Computed values

According to DFT-LDA, the Mg₂CdZn₃O₆(101̄0) surface (P31m) (9.9 Å thick film) has an electron affinity of 4.19 eV.
At the PET-OMAD-S (machine-learned potential) level, neutral interstitial copper in NbWSe₂Te₂ (P6̄m2) (relative to the pure elements, supercell of 24 atoms) (remark: doubtful: it includes the strain energy of another functional's geometry) shows an E_form of 0.22 eV.
At the PBEsol+D3(BJ) level, a sheet of Ga₂SeS (R3m) (number of layers: 1) (remark: doubtful: it includes the strain energy of another functional's geometry) shows a heat of formation of -0.52 eV per atom.
At the SCAN level, BaSrHfTiO₆ (I4̄) (remark: doubtful: it includes the strain energy of another functional's geometry) shows an excess enthalpy over a mechanical mixture of I4̄2m BaSrHf₂O₆ and I4̄2m BaSrTi₂O₆ of 4.691 meV/atom.
At the DFT-LDA level, rock-salt indium(II) selenide shows an atomic volume of 23.8 Å³/atom.
At the PBEsol+D3(BJ) level, tin on the silicon site in Si₄GeC₃ (P4̄3m) (sublattice concentration 1/16) (remark: doubtful: it includes the strain energy of another functional's geometry) shows a substitution energy E_sub of 1.44 eV.
At the rigid-ion Morse (force field) level, Mg₂Zn₂SiGeO₈ (Cm) shows a Voigt–Reuss–Hill shear modulus of 33.46 GPa, a polycrystalline Young's modulus (Hill) of 90.77 GPa, a highest zone-center phonon frequency of the computed cell of 889.7 cm-1, an excess enthalpy over a mechanical mixture of C2/m MgZnGeO₄ and C2/m MgZnSiO₄ of 0.275 meV/atom, a νH of 0.356 and a vL (polycrystal) of 5.818 km/s.
Experiment gives undoped LiO (P63/mmc) an optical gap of 3.0 eV (powder, 295 K, UV/Vis diffuse reflectance). According to HSEsol, fluorine on the oxygen site in Föppl-structure dilithium peroxide (sublattice concentration 1/16) has a calculated largest Eg near the Fermi energy of 3.467 eV, a calculated energy gap between occupied and unoccupied states of 0.486 eV, a M_tot per cell of 1 μ_B and a maximum site-projected spin moment of 0.642 μ_B.
At the HSE06@PBE level, the GaAlN₂(112̄0) surface (P3m1) (9.4 Å thick film) shows a calculated minimum direct energy gap of 3.643 eV.
According to AM05, Ag₃SbSe₃ (R3c) has a heat of formation of -0.04 eV per atom.
According to DFT-LDA, the Fe₂ZrSi₂(100) surface (I4/mmm) (7.6 Å thick film) (remark: doubtful) has a DOS within ~0.2 eV of EF of 0.956 states/eV per atom.
At the r²SCAN+rVV10 level, the NiAs-type lanthanum monoiodide(112̄0) surface (4.0 Å thick film) shows a surface energy γ of 0.78 J/m2.
At the DFT (PBE) level, the Pd₂BC₂(110) surface (I4/mmm) (6.1 Å thick film) shows a calculated band gap of 0.00 eV.
At the PET-MAD-S 1.6 (machine-learned potential) level, K₂PbSiTe₄ (C2/m) shows a Voigt–Reuss–Hill shear modulus of 13.11 GPa and a polycrystalline Young's modulus (Hill) of 33.99 GPa.
According to DFT (PBEsol), the (11-20) surface of Hg4ZnSe5 (R3m) (8.5 Å film) has a surface energy γ of 0.19 J/m2.
According to MACE-MPA-0 (machine-learned potential), neutral antisite arsenic on the antimony sublattice (site 3 of 3) in Al₂AsSb (P1) (relative to the pure elements, supercell of 24 atoms) has an E_form of -0.68 eV.
At the DFT (PBE) level, Pb₄SnSeTe₃S (Imm2) shows a ρ of 7.444 g/cm3, an average distance from each atom to its closest neighbor of 3.088 angstrom, a lattice parameter along the a axis of 4.462 angstrom, a b lattice parameter of 6.401 angstrom, a c lattice constant of 22.52 angstrom and a Te–neighbour distance averaged over the 6 closest atoms of 3.239 angstrom.
At the DFT (r2SCAN) level, the Na₂AgIn₃S₆(010) surface (C2/m) (5.7 Å thick film) shows a calculated minimum direct energy gap of 1.041 eV.
According to HSE06@PBE, the (11-20) surface of CaHfO2F2 (R3m) (3.7 Å film) has an ionization potential of 7.42 eV.
According to DFT (r2SCAN), Nb₄CrN₅ (I4/mmm) (remark: not the ground state; doubtful: it includes the strain energy of another functional's geometry) has a heat of formation of -1.07 eV per atom.
At the DFT (PBEsol) level, the (110) surface of zinc-blende AlP (F-43m) (15.5 Å film) shows an electron affinity of 4.60 eV.
According to DFT (PBE), germanium on the indium site in Ag₆InSn (Pmm2) (sublattice concentration 1/4) has a lattice parameter along the a axis of 3.042 angstrom, a b lattice parameter of 9.571 angstrom, a c lattice constant of 5.396 angstrom, a mean distance between the dopant and its 12 nearest neighbours of 3.039 angstrom and an atomic volume change ΔΩ/Ω0 of -0.898 %.
According to SevenNet-l3i5+D3(BJ) (machine-learned potential), a sheet of WMoS₂Se₂ (Cm) (number of layers: 1) has a cleavage energy Ecl of 0.55 J/m2.
According to DFT (PBE), C49 titanium disilicide has a DOS within ~0.4 eV of EF of 0.282 states/eV per atom.
At the DFT (r2SCAN) level, tungsten hemiboride (I4/mcm) shows a DOS within ~0.4 eV of EF of 0.502 states/eV per atom.
According to HSE06@PBE, HgZn₂SeTe₂ (Imm2) has a calculated band gap of 1.07 eV.
At the DFT (PBE) level, TiCoCu₂ (Pmmm) shows a heat of formation of -0.01 eV per atom.
At the DFT (PBEsol) level, In2GaAlS6 (Cm) shows an atomic volume of 21.8 Å³/atom.
At the DFT (r2SCAN) level, the YRu₂Si₂(100) surface (I4/mmm) (4.1 Å thick film) shows a work function Φ of 4.35 eV.
Experimentally, CdTe (F-43m) has a formation enthalpy of -92.47 kJ/mol, or -0.4792 eV/atom. At the MS2 level, cubic cadmium(II) telluride (remark: doubtful: it includes the strain energy of another functional's geometry) shows a heat of formation of -0.39 eV per atom.
According to PET-MAD-S 1.6 (machine-learned potential), SnSi₃Ge₃C (Cm) has a heat of formation of 0.37 eV per atom.
According to EAM (force field), β-AlCo (remark: doubtful: the cell and its end members may not have kept one structure) has a mixing enthalpy (reference states: Al and Co, both in space group Fm3̄m) of 68.42 meV/atom.